{"formula": "NbHf4C2N3", "sg": "Cm", "case": "neutral Hf vacancy (VHf) (site 4 of 4), 30-atom supercell, referenced to the pure elements", "xc": "PET-OMAD-S (machine-learned potential)", "energy of formation [eV]": 4.3}
{"formula": "Ca4MgIn3", "sg": "R-3m", "case": "Ga substituting for In (14-fold site), 1 in 12", "xc": "r2SCAN meta-GGA", "a-axis length [Å]": 5.433, "unit-cell parameter c [Å]": 26.71, "⟨dNN⟩ (dopant site, 14-fold coordination) [Å]": 3.532, "relative variation of the volume per atom [%]": -0.970}
{"formula": "CdZnMg2S4", "sg": "Cm", "xc": "DD-r2SCANH", "calculated energy gap [eV]": 4.1}
{"formula": "MnP-type WP", "case": "(010) surface plane, 9.7-Å-thick slab", "xc": "DFT (PBEsol)", "average DOS within approximately ±0.2 eV of the Fermi level [states/eV per atom]": 0.546}
{"formula": "Au2Pt3", "sg": "P-3m1", "case": "neutral Au vacancy (VAu), supercell of 35 atoms", "xc": "r2SCAN meta-GGA", "average DOS within approximately ±0.4 eV of the Fermi level [states/eV per atom]": 0.913}
{"formula": "Ag5PtNi2", "sg": "Cmmm", "xc": "DFT (PBEsol)", "volume [Å3/atom]": 15}
{"formula": "CrHfSi", "sg": "Pnma", "xc": "HSE06 hybrid DFT", "average DOS within approximately ±0.4 eV of the Fermi level [states/eV per atom]": 0.313}
{"formula": "Pd3V", "sg": "P63/mmc", "case": "(0001) surface plane, 6.6-Å-thick slab", "xc": "MEAM (force field)", "surface formation energy [J m⁻²]": 1.8}
{"formula": "Co5RuWNb", "sg": "Pmm2", "case": "neutral Co vacancy (VCo) (site 2 of 5), supercell of 32 atoms", "xc": "r2SCAN meta-GGA", "average DOS within approximately ±0.4 eV of the Fermi level [states/eV per atom]": 0.849}
{"formula": "MnSrF6", "sg": "R-3m", "case": "(11-20) surface plane, 3.6-Å-thick slab", "xc": "HISS", "ionization energy [eV]": 11.6}
{"formula": "SnTeS", "sg": "P42mc", "xc": "DFT-LDA", "remark": "doubtful: it relaxed to a cell whose proportions differ from the given one's by over 8%", "calculated energy gap [eV]": 0.0}
{"formula": "Sr2NF", "sg": "Fd-3m", "case": "(001) surface plane, 10.6-Å-thick slab", "xc": "DFT (PBEsol)", "surface formation energy [J m⁻²]": 0.5}
{"formula": "PdTa2S6", "sg": "C2/m", "case": "Ir incorporated on the Ta sublattice (IrTa), 1-in-6 replacement", "xc": "r2SCAN+D3(BJ)", "a-axis length [Å]": 11.81, "lattice parameter b [Å]": 3.251, "unit-cell parameter c [Å]": 9.889, "⟨dNN⟩ (dopant site, 7-fold coordination) [Å]": 2.437, "relative variation of the volume per atom [%]": -1.029}
{"formula": "RuTa2Sc", "sg": "Immm", "case": "(010) surface plane, 9.0-Å-thick slab", "xc": "DFT-LDA", "average DOS within approximately ±0.2 eV of the Fermi level [states/eV per atom]": 0.899}
{"formula": "GaVO2", "case": "film, in (11-20) orientation,, ~8 Å thick, indexed on the ordered crystal's axes, outermost Ga replaced by In", "xc": "LDA+U", "remark": "doubtful: the cells may be in different spin or electronic states, so their differences needn't come from the stated change", "work function Φ [eV]": 4.2}
{"formula": "Co8Ta3Ti", "sg": "P-4m2", "xc": "DFT (PBEsol)", "average DOS within approximately ±0.4 eV of the Fermi level [states/eV per atom]": 1.399, "spin polarization P close to the Fermi level [%]": -11.29, "largest on-site spin moment [μB]": 0.349}
{"formula": "Hf3N4", "sg": "C2/m", "xc": "HSE06 hybrid DFT", "calculated Eg (direct) [eV]": 1.955, "experimental value": "Hf3N4 (I-43d): band gap = 1.8 eV (at an unstated temperature, by x-ray absorption and emission)"}
{"formula": "Pd4WV", "sg": "P4/mmm", "xc": "OFR2", "average DOS within approximately ±0.4 eV of the Fermi level [states/eV per atom]": 0.861}
{"formula": "La2SnSe5", "sg": "Pbam", "xc": "DFT-LDA", "remark": "doubtful: it includes the strain energy of another functional's geometry", "formation energy per atom [eV atom⁻¹]": -1.4}
{"formula": "SnInAu2", "case": "film, in (100) orientation,, ~8 Å thick ({11-20} of the parent hexagonal lattice), outermost In replaced by Sb", "xc": "BEEF-vdW", "average DOS within approximately ±0.2 eV of the Fermi level [states/eV per atom]": 0.440}
{"formula": "ZnMg4S3Se2", "sg": "Cm", "xc": "DFT (PBEsol)", "volume [Å3/atom]": 23}
{"formula": "chalcopyrite CuInS2", "sg": "I-42d", "case": "Ir substituting for Cu, 1 in 8", "xc": "r2SCAN meta-GGA", "remark": "doubtful: the moment doesn't fit the electron count, so bands are partly filled on this k-mesh", "net spin magnetisation per cell [μB]": 1.111, "largest on-site spin moment [μB]": 0.541}
{"formula": "SnMnTl2Br6", "sg": "R-3", "xc": "PET-OMat-S (machine-learned potential)", "volume [Å3/atom]": 34}
{"formula": "Sn4GeS5Se5", "sg": "Cm", "xc": "HSE06+D3", "calculated Eg (direct) [eV]": 1.501}